DFT results

compound  symmetry  case  functional  remark  result  expt.
ordered Ta0.5Nb0.5N  P-3m1, #164  -  PET-OMat-S (machine-learned potential)  -  lowest optical phonon frequency at Γ (imaginary shown as negative) 102.6 cm⁻¹  -
In  R-3m  -  PBEsol  -  density of states within about 0.4 eV of the Fermi energy 0.428 states/eV per atom; largest normal-mode wavenumber at the simulation cell's Brillouin-zone center 137.4 cm⁻¹  -
Ba3LaTaAl3O12  Amm2  -  MACE-MPA-0 (machine-learned potential)  -  bulk elastic modulus 147 GPa  -
MgSnSeTe  P-6m2  at 0.5 GPa  r2SCAN+rVV10  -  unit-cell edge length a 4.460 Å; c 16.16 Å; density 4.170 g/cm3; mean NN distance 2.711 Å; shortest Mg–neighbor distance in the first coordination shell 2.661 Å; longest Mg bond length in the first coordination shell 2.696 Å  -
ordered Ge0.5Si0.5O2  P6_3, #173  -  PBE  -  conduction-band effective mass 0.55 m0  -
trigonal Te  P3121  at 3 GPa  PET-OMat-S+D3(BJ) (machine-learned potential)  -  cell volume per atom 30 A^3/atom  Te (P3121) at ambient pressure: volume 33.94 Å³/atom (diffraction)
FeCoNi2  Fm-3m, #225  -  r²SCAN  -  density of states within about 0.2 eV of the Fermi energy 0.885 states/eV per atom; ⟨v_F⟩ 3.877 10⁵ m/s; spin polarization around the Fermi energy -70.55 %; maximum site-projected spin moment 3.002 Bohr magnetons  -
SrPbO2  R-3m, #166  under 4 GPa pressure  r²SCAN  -  cell volume per atom 17 A^3/atom  -
ordered In0.5Sc0.25Al0.25N  Pm, #6  same cell size and shape as In2GaAlN4  PBEsol  -  lowest optical phonon frequency at Γ (imaginary shown as negative) 86.90 cm⁻¹  -
ordered InTe0.5Se0.25S0.25  P3m1, #156  under biaxial strain of +1.5% in the (0001) plane  LDA  -  strain energy E_s 2.534 meV/atom; direction-averaged in-plane stress σ_ip (positive for tension) 0.938 GPa  -
Ge3SnO8  P2/m  -  PBEsol  -  cell volume per atom 10 A^3/atom  -
ordered Ge0.125Si0.875  Amm2, #38  under 4.5 GPa pressure  PBEsol  -  lowest optical phonon frequency at Γ (imaginary shown as negative) 76.24 cm⁻¹  -
GaAl5Sb3As3  P3m1, #156  -  PET-OMat-S (machine-learned potential)  -  single-crystal elastic constant C44 28.98 GPa; ν_VRH 0.256; Vickers hardness (empirical model) 4.833 GPa; aggregate compressional wave velocity V_P 4.885 km/s; v_t (polycrystal) 2.797 km/s; elastic Debye temperature θ_D 308.9 K  -
cristobalite-like boron phosphate  -  -  GW (G₀W₀@PBE)  -  calculated E_g 10.3 eV  -
Al13Os4  C2/m, #12  under uniaxial strain of +1.5% in the [100] direction  PBE  -  longest Al bond length in the first coordination shell 3.354 Å; mean transverse normal strain -0.348 %  -
indium nitride  Fm-3m, #225  same cell size and shape as YN  LDA  doubtful  density of states within about 0.2 eV of the Fermi energy 0.134 states/eV per atom  -